Crystal	Symmetry	experiment	Functional	E_f [eV per atom]
O₃PoRb₂	P2₁/c, #14	-	r2SCAN	-1.45
CaNb₂O₆	P3̄, #147	CaNb2O6 (Pbcn): formation enthalpy -2664 kJ/mol, or -3.068 eV/atom (powder, 298.15 K)	r2SCAN	-3.09
double perovskite Ba₂NbO₆Sc	-	-	HSE06+D3	-3.36
MgGa2SiN4	I-42m	-	r2SCAN	-0.98
BaS₃Ta	P6₃/mmc, #194	-	vdW-DF3-opt2	-1.63
NaZn2ScO4	R3m	-	HSE06	-2.25
Mg3SbN	Pm-3m	-	r2SCAN	-0.76
GaReTi₂	Fm3̄m, #225	-	r2SCAN	-0.48